crystal	symmetry	case	method	remark	result	experiment
hexagonal MoTiN2	P63/mmc, hexagonal	W substitutional on Mo, 1 out of 8	DFT-LDA	-	electronic density of states near the Fermi level (within about 0.4 eV) 0.532 states/eV per atom	-
TaHfS2Te2	-	neutral Hf vacancy in a sheet, 36 atoms/cell	DFT (PBEsol)	-	electronic density of states near the Fermi level (within about 0.4 eV) 0.427 states/eV per atom	-
CoCuSn2	P-3m1	neutral Cu-on-Co antisite, 36-atom cell	r2SCAN meta-GGA	-	electronic density of states near the Fermi level (within about 0.4 eV) 0.551 states/eV per atom	-
rhombohedral Al4HfBa	R3m, rhombohedral	neutral Al-on-Hf antisite, 24-atom simulation cell, +1% equibiaxial strain parallel to (111)	DFT (PBE)	-	electronic density of states near the Fermi level (within about 0.4 eV) 0.550 states/eV per atom	-
cubic MnS2 (manganese disulphide)	Pa-3, cubic	Fe substitutional on Mn, Fe doping level: 25%	DFT (PBE)	-	electronic density of states near the Fermi level (within about 0.4 eV) 0.448 states/eV per atom; spin polarization near the Fermi level -87.38 %; net μ_spin per cell 3.013 μ_B; maximum atom-resolved spin moment 1.177 μ_B	-
tetragonal Ag4CsSe3	P4/mmm, tetragonal	N substitutional on Se (4-fold site), 1 out of 12	DFT-LDA	-	electronic density of states near the Fermi level (within about 0.4 eV) 0.445 states/eV per atom	-
HfTi4S3Se7	P3m1	-	r2SCAN+D3(BJ)	-	electronic density of states near the Fermi level (within about 0.4 eV) 0.184 states/eV per atom	-
monoclinic NbTiGe2Si2	C2, monoclinic	-	r2SCAN meta-GGA	-	electronic density of states near the Fermi level (within about 0.4 eV) 0.281 states/eV per atom	-
TiCo2NiSi2	Pmc21	Al substituting for Si (next to 5 Co, 3 Ni, 2 Si and 2 Ti), 25% Al	r2SCAN meta-GGA	-	electronic density of states near the Fermi level (within about 0.4 eV) 0.605 states/eV per atom	-
HfZrAs2	P-6m2	Sb substituting for As (next to 3 Hf and 3 Zr), 25% Sb	DFT (PBEsol)	-	electronic density of states near the Fermi level (within about 0.4 eV) 0.502 states/eV per atom	-
orthorhombic Nb3W	Pmmm, orthorhombic	-0.8% biaxial strain in the (100) plane ({110} of the parent cubic lattice)	DFT (PBE)	-	electronic density of states near the Fermi level (within about 0.4 eV) 1.021 states/eV per atom	-
Pd5Ni	P-3m1	-	DFT (PBE)	-	electronic density of states near the Fermi level (within about 0.4 eV) 1.493 states/eV per atom; spin polarization near the Fermi level -37.73 %; maximum atom-resolved spin moment 0.964 μ_B	-
tetragonal CuPtTe2	P4/mmm, tetragonal	-	DFT (PBE)	-	electronic density of states near the Fermi level (within about 0.4 eV) 0.539 states/eV per atom	-
trigonal FeI2 (iron diiodide)	P-3m1, trigonal	-	optB88-vdW	-	electronic density of states near the Fermi level (within about 0.4 eV) 1.023 states/eV per atom; maximum atom-resolved spin moment 3.374 μ_B	ordered moment = 3.7 μB (for Fe)
hexagonal MoW6N7	P-6m2, hexagonal	-	r2SCAN meta-GGA	-	electronic density of states near the Fermi level (within about 0.4 eV) 0.507 states/eV per atom	-
majindeite (Mo3Mg2O8)	-	-	r2SCAN meta-GGA	doubtful: the cell's symmetry or starting geometry may have kept it from a lower structure	electronic density of states near the Fermi level (within about 0.4 eV) 0.036 states/eV per atom	-